Simulation summary

Formula; Symmetry; Case; Theory; Result; experiment
MnCo5Ni2; I4/mmm; -; PBEsol+DMFT; "maximum dynamically screened moment of a d shell in the paramagnetic state 3.203 μB; maximum short-time (τ = 0) d-shell moment 3.442 μB"; -
dimagnesium silicate (Mg2SiO4); I-42d; -; r2SCAN; volume per atom 11.1 Å³ per atom; Mg2SiO4 (Pnma): volume 10.37 Å³/atom (295 K, diffraction)
Bi2Te2O7; C2/m; -; DD-r²SCANH+SOC; calculated direct band gap 4.779 eV; -
Mg3La; Pm-3m; -; WC; volume per atom 27.2 Å³ per atom; Mg3La (Fm-3m): volume 26.29 Å³/atom (diffraction)
LiSr4B3N6; Im-3m; -; SOGGA11-X; volume per atom 15.0 Å³ per atom; volume 14.80 Å³/atom (diffraction)
SnPt2Se6; P-3m1; -; rVV10; formation energy -0.33 eV atom⁻¹; -
Mo5Pt3; Cmmm; -; PET-MAD-S 1.6 (machine-learned potential); frequency of the lowest Γ-point optical mode (negative values denote imaginary frequencies) 72.21 cm⁻¹; -
CaSb2HfO6; R3; on the lattice of CaSb2TiO6; LDA; calculated band gap Eg 2.95 eV; -